compound; space group; system; functional; remark; result; experiment
Au2HgSiSe4; No. 31; -; PET-OMAD-S (machine-learned potential); -; formation energy -0.14 eV/atom; -
Fe2Rh5Pt; No. 139; biaxial ε∥ = +3%, (001) plane; OFR2; -; "density of states within about 0.2 eV of the Fermi level 0.907 states/eV per atom; spin polarisation near the Fermi level 8.03 %; largest spin moment on one atom 3.190 μB"; -
CdSn2O2Cl2; No. 12; -; MS2; doubtful: it includes the strain energy of another functional's geometry; formation energy -1.24 eV/atom; -
Mn7Pd9; No. 139; -; MACE-MPA-0 (machine-learned potential); doubtful: it relaxed to a cell whose proportions differ from the given one's by over 8%; volume 15.3 Å³/atom; -
ZrSi2; Cmcm; +1% biaxial strain in the (010) plane; r2SCAN meta-GGA; -; volume 17.0 Å³/atom; unstrained ZrSi2 (Cmcm): volume 16.71 Å³/atom (diffraction)
Ti4WN5; No. 139; -; MACE-MPA-0 (machine-learned potential); -; "shear modulus (Hill average) 112.3 GPa; Young's modulus (Hill average) 296.0 GPa; elastic constant C11 446.9 GPa; elastic constant C12 269.1 GPa; elastic constant C13 118.5 GPa; elastic constant C33 527.0 GPa"; -
Hf2RhCu3; No. 99; -; r2SCAN meta-GGA; -; formation energy -0.38 eV/atom; -
Mg2Sn5S5Se2; No. 160; biaxial ε∥ = -1.6%, (10-10) plane; GGA-PBEsol; -; calculated band gap 0.00 eV; -